[LAK] V4CrN5 (#87): DOS within ~0.2 eV of E_F = 0.595 states/eV per atom, spin polarization near E_F = 18.04 %, largest local spin magnetic moment μ_spin = 2.639 μB
[PET-OMAD-S (machine-learned potential)] Mg2ZnSi2 (#13) (remark: without LO-TO splitting): maximum zone-center phonon frequency (no LO-TO splitting) = 389 cm⁻¹
[HSE06@PBE] Na2Bi2S3Se (#44): theoretical E_g (direct) = 1.244 eV
[r2SCAN] GeSi2O6 (#21), at 4 GPa: theoretical electronic band gap = 5.36 eV
[HSEsol] CuNiRh2F12 (P-1): largest local spin magnetic moment μ_spin = 1.759 μB
[PBEsol] In2Ga3AlAs6 (Cm), +1% biaxial strain in the (001) plane: cell volume per atom = 24.7 Å³ per atom
[r2SCAN] IGZO (#160), +1.5% equibiaxial strain in (0001), other strain components zero: m_e* = 0.21 mₑ [observed: unstrained InGaZnO4 (R-3m): electron mass = 0.2 m_e (Seebeck coefficient against carrier density)]
[PBEsol] TaTiRu3Co3 (#99), -3% equibiaxial strain in (001), other strain components zero: DOS within ~0.2 eV of E_F = 1.049 states/eV per atom, ΔE vs. the undeformed cell = 47.17 meV atom⁻¹, average in-plane stress (tensile positive) = -21.01 GPa
[PBEsol] TiSnO4 (#65): wavenumber of the lowest-lying optical phonon at the Brillouin zone centre (negative if imaginary) = -95.63 cm⁻¹
[PBEsol] Hf2S3Se, two-dimensional (2D) nanosheet: hole eff. mass (directional harmonic avg.) = 0.205 mₑ
[LDA] CsYCdSe3 (#63), applied [010]–[001] shear of +3.6% (remark: doubtful): m_e* = 0.53 mₑ
[r2SCAN] Sr2YV3O9 (#1): total magnetic moment per atom = 0.13 μB/atom
[HSE06] titanium dioxide (#136), fixed GeO2 cell: theoretical electronic band gap = 3.42 eV [observed: unstrained TiO2 (rutile, P42/mnm): band gap = 3.0 eV]
[BLYP] BaSr2Cl6 (#174), under biaxial strain of -1.5% in the (0001) plane: m_e* = 0.59 mₑ
[PBE+D3(BJ)] 2H-WSe2 (P63/mmc), at 2 GPa: wavenumber of the lowest-lying optical phonon at the Brillouin zone centre (negative if imaginary) = 31.79 cm⁻¹, average high-frequency dielectric constant = 13.63
[PET-OMat-S (machine-learned potential)] MgCuO2 (R-3m) (remark: without LO-TO splitting): maximum zone-center phonon frequency (no LO-TO splitting) = 480 cm⁻¹
[PBE] YInGa2O6 (P-3m1): cell volume per atom = 12.5 Å³ per atom
[PBE+U] SrGeCrNbO6 (#216), fixed SrSnCrNbO6 cell: largest local spin magnetic moment μ_spin = 2.797 μB
[MS2] Zn2SSe (#156), under biaxial strain of -3% in the (0001) plane: m_e* = 0.16 mₑ
[MACE-MPA-0 (machine-learned potential)] LaAl2 (Cmmm): cell volume per atom = 23.5 Å³ per atom
[PBE+D3(BJ)] Mg2ZnO3 (#164): average high-frequency dielectric constant = 3.665, orientationally averaged refractive index in the long-wavelength limit = 1.914, extraordinary minus ordinary refractive index = -0.018
[LAK] Bi2SSeTe, sheet: theoretical E_g (direct) = 1.559 eV
[PBE+U] PbBi2V2O9 (Cmc21): largest local spin magnetic moment μ_spin = 0.000 μB
[PBEsol] Ruddlesden-Popper Sr2MoO4, under biaxial strain of +1.5% in the (001) plane: theoretical electronic band gap = 0.00 eV [observed: unstrained Sr2MoO4 (I4/mmm): band gap = 0 eV (a metal, no gap)]